DFT results

Within r²SCAN+D3(BJ)-ATM, barium ruthenium aluminum oxide (Ba$_{2}$RuAlO$_{6}$) [#225] (remark: not the ground state) is found to have a net magnetization of 0.3 μB/atom.

Within rSCAN, PbSnSeTe [C2/m] (remark: doubtful: it includes the strain energy of another functional's geometry) is found to have a ΔH$_{f}$ of -0.4 eV/atom.

Within MS0, CV2 [P-3m1] is found to have a DOS within ~0.2 eV of E$_{F}$ of 0.413 states/eV per atom.

intermetallic Mg$_{2}$HfIn [#123] was studied in PBEsol, where its incompressibility equals 73 GPa.

intermetallic TiTaRu$_{2}$ [#63] was studied in HISS, where its V/N equals 15 A^3/atom.

Within LDA, Sc2O [P63mc] is found to have a DOS within ~0.2 eV of E$_{F}$ of 0.833 states/eV per atom.

PtRhB2 [F222] was studied in MS-B86bl, where its DOS within ~0.4 eV of E$_{F}$ equals 0.486 states/eV per atom.

Within PBEsol, AsCSc$_{2}$ [#194] is found to have an incompressibility of 120 GPa.

Ni4SnSiO8 [F-43m] (at 8 GPa) was studied in PBEsol, where its net magnetization equals 0.6 μB/atom.

Within r2SCAN, CN$_{2}$Nb$_{3}$W [#44] is found to have a DOS within ~0.2 eV of E$_{F}$ of 0.340 states/eV per atom.

Within PET-OMAD-S (machine-learned potential), intermetallic BaSr$_{3}$Pd$_{4}$Ag$_{2}$ [#5] is found to have an incompressibility of 57 GPa.

InAl3N4 [Amm2] was studied in r2SCAN, where its V/N equals 12 A^3/atom.

Within PBEsol, intermetallic AgZrPd$_{2}$ [#123] is found to have an incompressibility of 160 GPa.

Within HSE06, tin germanide (SnGe$_{5}$) [#156] is found to have a V/N of 25 A^3/atom.

GeSiW [#107] was studied in PET-OMAD-S (machine-learned potential), where its V/N equals 14 A^3/atom.

Within PBEsol, intermetallic VCo$_{2}$Zn [#123] (remark: without LO-TO splitting) is found to have a highest phonon wavenumber at q = 0 (without LO–TO splitting) of 293 1/cm.

Within r2SCAN, strontium aluminum oxide (Sr$_{3}$AlO) [#221] is found to have a DOS within ~0.2 eV of E$_{F}$ of 0.890 states/eV per atom.

indium gallium yttrium antimonide (InGaY$_{4}$Sb$_{6}$) [#8] was studied in PBEsol, where its ΔH$_{f}$ equals -0.5 eV/atom.

Within PBEsol, iron nickel telluride (FeNi$_{2}$Te$_{4}$) [#12] (pressurized to 7.5 GPa) is found to have a lowest q = 0 optical phonon frequency ν$_{opt}$ (minus sign if imaginary) of 57.48 1/cm.

Within r²SCAN+D3(BJ)-ATM+SOC, actinium rhodium hydride (AcRhH$_{6}$) [#166] (ε$_{biax}$ = -3% in the (0001) plane, all other strains zero) is found to have a total energy per atom referenced to zero strain of 10.57 meV per atom and a mean in-plane stress σ$_{∥}$ (positive = tensile) of -6.046 GPa.

intermetallic Sn$_{2}$CuIn [#123] was studied in HSE06 (remark: doubtful), where its average band velocity magnitude at E$_{F}$ equals 11.44 10⁵ m/s.

In experiments on CdGa2O4 (Fd-3m), the band gap is 3.5 eV (powder, diffuse reflectance). Within HSE03, CdGa$_{2}$O$_{4}$ spinel is found to have a calculated E$_{gap}$ of 3.2 eV.

Within HSE06, indium hafnium oxide (In$_{2}$Hf$_{2}$O$_{7}$) [#12] is found to have a calculated lowest direct band-gap energy E$_{dir}$ of 4.340 eV.

Within HSE06, PtIr2Cu3 [P-6m2] (+2.25% biaxial strain in the (0001) plane) is found to have a V/N of 14 A^3/atom.

GePt$_{10}$Si [#2] was studied in PBEsol (remark: doubtful: it relaxed to a cell whose proportions differ from the given one's by over 8%), where its ΔH$_{f}$ equals -0.2 eV/atom.

AgMgAsS4 [I-4] was studied in BEEF-vdW, where its ΔH$_{f}$ equals -0.5 eV/atom.

Within mBEEF, MgSe$_{3}$TeZn$_{3}$ [#160] is found to have a calculated E$_{gap}$ of 1.4 eV.

HgMg3SeTe3 [Amm2] was studied in LDA, where its V/N equals 31 A^3/atom.

Within HSE06, intermetallic Ti$_{2}$Co$_{2}$Cu [#71] (constrained to the Ti$_{2}$Co$_{2}$Al lattice) is found to have a DOS within ~0.2 eV of E$_{F}$ of 0.693 states/eV per atom.

Within HSE06, CNNbTi [#160] is found to have a ΔH$_{f}$ of -1.2 eV/atom.

Within MACE-MPA-0 (machine-learned potential), VWO5 [Amm2] (on the lattice of RuWO5) is found to have a lowest q = 0 optical phonon frequency ν$_{opt}$ (minus sign if imaginary) of -477.0 1/cm.

HfAgGa2 [P4/mmm] was studied in optB86b-vdW, where its V/N equals 17 A^3/atom.